DFT results

| formula | space group | case | theory | remark | result | lab value |
|---|---|---|---|---|---|---|
| rhombohedral CdHgPCl | R3m | - | PBE+D3(BJ) | - | lowest optical phonon at the zone centre (negative if imaginary) 30.64 cm⁻¹ | - |
| orthorhombic Ba2FeNbO6 | Amm2 | Nb(i)^0 defect, simulation box of 30 atoms | r2SCAN+rVV10 | not the ground state | density of states within about 0.4 eV of the Fermi level 0.166 states/eV per atom; spin polarisation near the Fermi level -57.90 %; net spin moment of the cell 8.696 μB; largest spin moment on one atom 3.461 μB | - |
| TaWN2 | P3m1 | (11-20) surface, 7.6 Å film | GGA-PBEsol | - | work function 3.96 eV | - |
| orthorhombic HfSn3O8 | Cmmm | (010) facet, 10.3 Å thin film | HSE06@PBE | - | calculated band gap 2.79 eV | - |
| Mg2Al3InS8 | R-3m | - | LDA | doubtful: it includes the strain energy of another functional's geometry | energy of mixing from MgIn2S4 and MgAl2S4 in the Fd-3m structure 10.40 meV/atom | - |
| monoclinic Si2GeSn | Cm | - | GGA-PBE | doubtful: it includes the strain energy of another functional's geometry | formation energy 0.12 eV per atom | - |
| CdTe | - | - | PBE0@PBE | - | calculated band gap 1.99 eV | band gap = 1.44 eV |
| TaS | P-6m2 | (11-20) surface, 9.8 Å film | BLYP | doubtful: it includes the strain energy of another functional's geometry | surface energy 0.65 J/m² | - |
| trigonal Mg2SSe | P3m1 | (11-20) facet, 10.4 Å thin film | PW91 | - | electron affinity 3.32 eV | - |
| rhombohedral Mn2NiAuSb2 | R3m | (11-20) facet, 4.3 Å thin film | GGA-PBEsol | - | work function 4.45 eV | - |
| α-SnO | - | atomically thin sheet, 2 ML | optB88-vdW | - | calculated smallest direct gap 2.218 eV | bulk SnO (P4/nmm): smallest direct gap = 2.5 eV |
| trigonal MnCo2 | P-3m1 | - | MEAM (force field) | - | volume 11.4 Å³ per atom | - |
| orthorhombic Ti2CoAuGe2 | Pmn21 | - | GGA-PBEsol | - | calculated band gap 0.00 eV | - |
| Hg2AsI | R3m | (11-20) surface, 4.5 Å film | GGA-PBEsol | - | mean distance to the nearest neighbour 2.602 Å; distance between the film's outermost nuclei 3.212 Å; shortest distance between two atoms 2.521 Å | - |
| tetragonal SiO2 | I-4 | (110) facet, 12.5 Å thin film | HSE06@PBE | - | electron affinity 3.89 eV | SiO2 (amorphous): electron affinity = 0.9 eV (298 K) |
| trigonal Co2AlPb2 | P-3m1 | (10-10) facet, 6.9 Å thin film | RPBE | - | work function 3.41 eV | - |